Ca2Ni6Cu3Ag (space group Imm2), +1.5% axial strain in the [001] direction; AM05; D(E) averaged from about 0.4 eV below to about 0.4 eV above EF 1.078 states/eV per atom
pyrochlore Lu2V2O7, under 2 GPa pressure; vdW-DF2; D(E) averaged from about 0.4 eV below to about 0.4 eV above EF 0.397 states/eV per atom; spin polarisation of the electronic states near the Fermi level 93.28 %; maximum site-projected spin moment 0.964 μB; vs experimental value: Lu2V2O7 (Fd-3m) at ambient pressure: ordered moment 0.95 μB (powder, for V, 5 K, SQUID saturation moment per V)
Fe2CoNiB4 (space group Pm), Pm ordering; DFT-r2SCAN; D(E) averaged from about 0.4 eV below to about 0.4 eV above EF 0.422 states/eV per atom; spin polarisation of the electronic states near the Fermi level -4.79 %; maximum site-projected spin moment 1.477 μB; total-energy difference E − E(ordered Amm2) -5.430 meV/atom
NbAuGa (space group P-6m2), on the lattice of ZrAuGa; DFT-r2SCAN; D(E) averaged from about 0.4 eV below to about 0.4 eV above EF 0.762 states/eV per atom
VAu4 (space group C2/m); PBEsol+SOC; D(E) averaged from about 0.4 eV below to about 0.4 eV above EF 0.778 states/eV per atom; maximum site-projected spin moment 2.007 μB; magnitude of the largest atomic orbital magnetic moment 0.076 μB; vs experimental value: VAu4 (I4/m): ordered moment 1 μB (for V, pulsed-field magnetization)
Zr3In2S6 (space group C2/m); MVS; D(E) averaged from about 0.4 eV below to about 0.4 eV above EF 0.381 states/eV per atom
CaFeCoSiGe (space group P4mm); DFT-r2SCAN; D(E) averaged from about 0.4 eV below to about 0.4 eV above EF 0.519 states/eV per atom; spin polarisation of the electronic states near the Fermi level -4.08 %; maximum site-projected spin moment 2.462 μB
Mn3Al5 (space group Cmmm), -0.75% biaxial strain in the (001) plane; DFT-PBEsol; D(E) averaged from about 0.4 eV below to about 0.4 eV above EF 0.551 states/eV per atom; maximum site-projected spin moment 2.263 μB; strain-induced change in total energy 1.052 meV/atom; average in-plane stress (σxx + σyy)/2 (tensile > 0) -1.556 GPa